Computed values

Compound; Space group; Case; Method; Remark; Cell volume per atom [Å³/atom]; measured
Zr3Ir2CuAl3; P-62m; -; TM; -; 16.8; -
BaAg2TiF8; P2/m; -; PBEsol+U; -; 15.4; -
SrZnC2O6; R-3; +1.5% biaxial strain in the (10-10) plane; r2SCAN+D3(BJ); -; 11.6; -
HfPt8; I4/mmm; -; DFT-PBEsol; -; 15.4; -
luzonite Cu3AsS4; -; +2% uniaxial strain along [100]; DFT (r2SCAN); -; 18.2; unstrained Cu3AsS4 (Pmn21): volume = 18.27 Å³/atom (diffraction)
MnFe2Ni; P4/mmm; at 2.5 GPa; DFT-PBEsol; doubtful; 10.5; -
Zr2HfNbSe8; C2/m; -; optPBE-vdW; -; 25.5; -
Zn2Si2P2SbAs; C2; -; PET-OMAD-S+D3(BJ) (machine-learned potential); -; 20.6; -